Simulation summary

At the DFT (PBEsol) level, SrHfBi2Sb4 (space group P4/mmm) (+1% biaxial strain in the (001) plane) shows an average volume per atom of 27 Å^3/atom.

At the MACE-MPA-0 (machine-learned potential) level, ordered Cd₀.₇₅Zn₀.₂₅S (space group #8) shows an average volume per atom of 25 Å^3/atom.

According to DFT (PBEsol), Sr3HfTiO7 (space group I4mm) (+1.2% uniaxial strain along [100]) has an average volume per atom of 14 Å^3/atom.

At the DFT-LDA level, AuAgSn₂ intermetallic (space group #164) shows an average volume per atom of 22 Å^3/atom.

At the DFT (PBE) level, BaPbSn2O6 (space group P4/mmm) (+1% uniaxial strain along [001]) shows an average volume per atom of 14 Å^3/atom.

At the DFT (PBE) level, niobium oxide (Nb₂O₅) (space group #10) shows an average volume per atom of 14 Å^3/atom. Experimentally, Nb2O5 (C2/c) has a volume of 11.91 Å³/atom (diffraction).

According to DFT (PBE), Mg2SnO4 (space group Pbam) has an average volume per atom of 12 Å^3/atom.

According to MACE-MPA-0 (machine-learned potential), cubic perovskite BaRuO₃ has an average volume per atom of 13 Å^3/atom. In the lab, BaRuO3 (R-3m) shows a volume of 13.78 Å³/atom (diffraction).

According to GFN1-xTB (tight binding), AlB₅N₆ (space group #8) (+0.8% (001) biaxial strain) has an average volume per atom of 7 Å^3/atom.

At the MACE-MPA-0 (machine-learned potential) level, ordered SrHf₀.₅Ti₀.₅O₃ (space group #87) (+3% (001) biaxial strain) shows an average volume per atom of 14 Å^3/atom.

According to DFT (PBEsol), ordered Ga₀.₅Al₀.₅Sb (space group #156) has an average volume per atom of 29 Å^3/atom.

At the DFT (PBEsol) level, scandium indium aluminum nitride (Sc₃InAl₂N₆) (space group #8) shows an average volume per atom of 13 Å^3/atom.

According to DFT-LDA, lead scandium telluride (PbSc₂Te₄) (space group #166) has an average volume per atom of 29 Å^3/atom.

At the DFT (PBE) level, magnesium copper oxide (MgCuO₂) (space group #187) shows an average volume per atom of 11 Å^3/atom.

At the PET-OMat-S (machine-learned potential) level, cesium rubidium bismuth fluoride (Cs₂RbBiF₆) (space group #225) shows an average volume per atom of 25 Å^3/atom. In the lab, it shows a volume of 22.96 Å³/atom (diffraction).

According to DFT (PBE), Li2Pt (space group P63/mmc) has an average volume per atom of 14 Å^3/atom. In the lab, Li2Pt (P6/mmm) shows a volume of 13.46 Å³/atom (diffraction).

According to DFT (PBE), rock salt AgF has an average volume per atom of 16 Å^3/atom. Measurements on it find a volume of 14.89 Å³/atom (diffraction).

At the MACE-MPA-0 (machine-learned potential) level, ordered LiTa₀.₅Nb₀.₅O₃ (space group #15) shows an average volume per atom of 13 Å^3/atom.

At the MACE-MPA-0 (machine-learned potential) level, HfC (space group P63mc) shows an average volume per atom of 16 Å^3/atom.

According to SevenNet-l3i5 (machine-learned potential), LiNbO2 (space group P-3m1) has an average volume per atom of 11 Å^3/atom. When LiNbO2 (P63/mmc) is measured, the volume is 9.66 Å³/atom (diffraction).

At the DFT (PBEsol) level, rock-salt PbSe (space group Fm-3m) (+1% biaxial strain in the (111) plane) shows an average volume per atom of 30 Å^3/atom. Experimentally, unstrained PbSe (Fm-3m) has a volume of 28.67 Å³/atom (298 K, diffraction).

At the PET-OMat-S (machine-learned potential) level, chalcopyrite CuGaSe₂ (at a pressure of 3 GPa) shows an average volume per atom of 22 Å^3/atom. Experimentally, CuGaSe2 (I-42d) at ambient pressure has a volume of 21.76 Å³/atom (293 K, diffraction).

According to DFT (PBE), CaF2-type NiSi₂ has an average volume per atom of 14 Å^3/atom. Measurements on it find a volume of 13.17 Å³/atom (diffraction).

According to DFT (PBEsol), iridium cobalt nickel silicide (IrCoNiSi₆) (space group #156) (at a pressure of 4.5 GPa) has an average volume per atom of 13 Å^3/atom.

According to r2SCAN meta-GGA, CaIrS₂O (space group #63) (at a pressure of 10 GPa) has an average volume per atom of 15 Å^3/atom.

According to PET-OMat-S+D3(BJ) (machine-learned potential), ordered SnS₀.₅Se₁.₅ (space group #156) (-1.5% (0001) biaxial strain) has an average volume per atom of 25 Å^3/atom.

At the RPBE level, CuPt-ordered GaP₀.₅As₀.₅ shows an average volume per atom of 23 Å^3/atom.

At the revPBE+D3(BJ) level, BaMg₂Bi₂ intermetallic (space group #164) (+2.4% strain applied along the [0001] axis) shows an average volume per atom of 34 Å^3/atom. Measurements on unstrained BaMg2Bi2 (P-3m1) find a volume of 33.63 Å³/atom (diffraction).

According to DFT (PBEsol), indium gallium nitride (InGa₂N₃) (space group #119) (-2% (001) biaxial strain) has an average volume per atom of 12 Å^3/atom.

According to DFT-LDA, niobium phosphide (NbP) (space group #109) (+1% strain applied along the [001] axis) has an average volume per atom of 16 Å^3/atom.

According to r2SCAN meta-GGA, yttrium lanthanum aluminum oxide (YLaAl₂O₆) (space group #164) has an average volume per atom of 13 Å^3/atom.

According to DFT (PBEsol), wurtzite HgTe has an average volume per atom of 35 Å^3/atom. Measurements on HgTe (F-43m) find a volume of 34.01 Å³/atom (diffraction).